DFT results

Calculations on Mg1 Mn1 Te2 (#115) (uniaxial strain ∥ [001]: -1.2%) with r2SCAN yield a net magnetic moment μ of 0.00 Bohr magnetons per atom.
Calculations on B2 Co1 Mn1 (#11) with PBE yield a net magnetic moment μ of 0.46 Bohr magnetons per atom. When Co0.5Mn0.5B (alloy, Pnma) is measured, the saturation moment per atom is 0.4245 μB (VSM).
Calculations on Al1 Ce1 Sn1 (#109) (biaxially strained by -0.8% in the (001) plane) with PBEsol yield a net magnetic moment μ of 0.33 Bohr magnetons per atom.
Calculations on Ag1 Fe1 Mn2 O6 (#146) with PBEsol yield a net magnetic moment μ of 0.10 Bohr magnetons per atom.